KAlSeTe (I2<sub>1</sub>2<sub>1</sub>2<sub>1</sub>), +2.4% uniaxial strain parallel to [010] by mBEEF -> volume 33 Å³ per atom
Ti4Ta4CrMo (P-1), -1.2% biaxial strain in the (001) plane by PBEsol -> lowest q = 0 optical phonon frequency ν<sub>opt</sub> (minus sign if imaginary) 91.40 cm⁻¹
BaPdInSn<sub>2</sub> (I4mm) by PBEsol -> electron-phonon resistivity at 300 K 22 μΩ·cm
Al3P2Sb (I-4m2), +2% biaxial strain in the (001) plane by r²SCAN -> volume 24 Å³ per atom
scheelite-type BaWO<sub>4</sub>, initial space group C2/c by r²SCAN (remark: without LO-TO splitting) -> maximum zone-center phonon frequency (no LO-TO splitting) 934 cm⁻¹ [experiment: highest zone-centre phonon 926 cm⁻¹ (scheelite, single crystal, 300 K, Raman scattering)]
KNi<sub>2</sub>Se<sub>2</sub> (I4/mmm), under 12 GPa pressure by LDA -> N(E) within ~0.2 eV of E<sub>F</sub> 0.912 states/eV per atom
Zn<sub>5</sub>S<sub>3</sub>Te<sub>2</sub> (C2) by SOGGA11 -> volume 23 Å³ per atom
AlSn<sub>3</sub>Cu<sub>2</sub> (Fmm2), -3.6% uniaxial strain parallel to [010] by r²SCAN -> distance from Sn to its farthest first-shell neighbor 3.528 angstrom, mean ε<sub>trans</sub> 1.371 %
TiMo<sub>3</sub>N<sub>4</sub> (P-6m2) by PBEsol (remark: without LO-TO splitting) -> maximum zone-center phonon frequency (no LO-TO splitting) 635 cm⁻¹
B<sub>2</sub>PAs (P-4m2), strained +1.5% in shear between [100] and [001] by PBEsol -> elastic strain energy 1.465 meV/atom, shear stress τ 2.485 GPa
NiAu (P4/nmm), at 8 GPa by HSEsol (remark: doubtful: the cells may be in different spin or electronic states, so their differences needn't come from the stated change) -> N(E) within ~0.2 eV of E<sub>F</sub> 0.200 states/eV per atom, spin polarization near the Fermi level -6.81 %, highest spin moment of any atom 0.835 μB
La<sub>2</sub>Rh<sub>2</sub>Ag (P2/m), (001) plane strained biaxially by -2.4% by vdW-DF -> N(E) within ~0.2 eV of E<sub>F</sub> 0.555 states/eV per atom
SrFI (P4/nmm) by PBEsol -> E<sub>form</sub> -3.0 eV/atom
CaCu<sub>2</sub>SiS<sub>4</sub> (I-42m) by PET-MAD-S 1.6 (machine-learned potential) -> bulk modulus 62 GPa
InAl<sub>3</sub>P<sub>2</sub>As<sub>2</sub> (R3m), under 6 GPa pressure by DD-PBE0 -> computed bandgap 1.8 eV
Cs<sub>2</sub>GeCl<sub>5</sub>Br (I4mm), ε = +1.6% along [110], all other strain components zero by PBEsol+D3 -> computed direct band gap 1.277 eV